Calculated properties

Within HSE06 hybrid DFT, LaPdSi [I41md] (+1.5% uniaxial strain along [110]) is found to have an average volume per atom of 22.4 Å³ per atom.

Within DFT (PBEsol), SnAgIn [P4/nmm] is found to have a ρ_0 × λ (∥ c) of 20.79 10⁻¹⁶ Ω m².

Within r2SCAN meta-GGA, InAl2N3 [P-3m1] is found to have a unit-cell parameter a of 3.001 angstrom, a c-axis lattice parameter of 7.454 angstrom, a ρ_calc of 6.020 g/cm³, a mean NN distance of 2.096 angstrom, a shortest N–neighbor distance in the first coordination shell of 2.055 angstrom and a maximum first-shell bond length around nitrogen of 2.268 angstrom.

RhCu2 [Fd-3m] was studied in r2SCAN meta-GGA, where its magnetization M equals 0.22 μ_B/atom.

Within r2SCAN+D3(BJ)-ATM, BeO2 [Pa-3] (remark: without LO-TO splitting) is found to have a highest Γ-point phonon frequency of 963 1/cm.

AlLaSn [P4/nmm] was studied in DFT (PBEsol), where its C33 equals 96.04 GPa, its C44 equals 16.42 GPa, its free-carrier plasma energy in the c direction equals 2.399 eV, its (ρλ)_avg over directions equals 19.83 10⁻¹⁶ Ω m², its basal-plane ρλ equals 16.63 10⁻¹⁶ Ω m² and its ρ_0 × λ (∥ c) equals 32.22 10⁻¹⁶ Ω m².

In3Ga2Al2As7 [R3m] (lattice fixed to that of In3Ga2Al2P7) was studied in DFT (PBEsol), where its calculated E_g (direct) equals 0.456 eV.

TiTe2 [P63mc] (+4.5% biaxial strain in the (0001) plane) was studied in r2SCAN+D3(BJ), where its ε_zz (z normal to the (0001) plane) equals -3.138 %.

Cs4Ag2TaNbSe8 [F222] was studied in DFT (PBEsol), where its average volume per atom equals 34.1 Å³ per atom.

Mg3BN3 [P4/mmm] ((001) biaxial strain, ε = -1.5%) was studied in r2SCAN meta-GGA, where its average volume per atom equals 10.4 Å³ per atom. In experiments on unstrained Mg3BN3 (P63/mmc), the volume is 12.46 Å³/atom (diffraction).

Within r2SCAN meta-GGA, IrB [P63/mmc] is found to have a formation energy from the elements of -0.22 eV per atom.

Ag4Pd2GaAl [P-6m2] was studied in HSE06 hybrid DFT, where its calculated energy band gap equals 0.00 eV.

KGeSb [P63mc] was studied in DFT (PBEsol) (remark: without LO-TO splitting), where its highest Γ-point phonon frequency equals 219 1/cm.

CdGeN2 [I-42d] was studied in r2SCAN meta-GGA, where its calculated E_g (direct) equals 1.225 eV.

Within GAM, In2Al2NSb3 [R3m] is found to have a density of states within about 0.2 eV of the Fermi energy of 0.174 states/eV per atom.

BaSrHf2O6 [R3] (at 5 gigapascals) was studied in CHGNet 0.3.0 (machine-learned potential), where its average volume per atom equals 15.0 Å³ per atom.